Q: What does optB86b-vdW give for NiAs-type AuSn?
A: The formation energy is -0.2 eV per atom.
In experiments on it, the formation enthalpy is -30.45 kJ/mol (Δ, 273 K).

Task: estimate the DFT-LDA result for wolframite-type manganese molybdate [P2/c].
Answer: volume 10 Å³ per atom
Experimentally, MnMoO4 (C2/m) has a volume of 14.23 Å³/atom (diffraction).

Q: What does an optimally tuned hybrid with spin-orbit coupling give for monoclinic germanium phosphide (on the r2SCAN+rVV10 structure)?
A: The calculated band gap is 1.0 eV.
Experimentally, it has a band gap of 0.9 eV.

Task: estimate the r²SCAN0 result for the potassium silver indium selenide K2AgIn3Se6 [C2/c].
Answer: lattice constant a 11.773 Å, lattice constant b 11.748 Å, lattice constant c 21.325 Å and cell angle β 98.19 degrees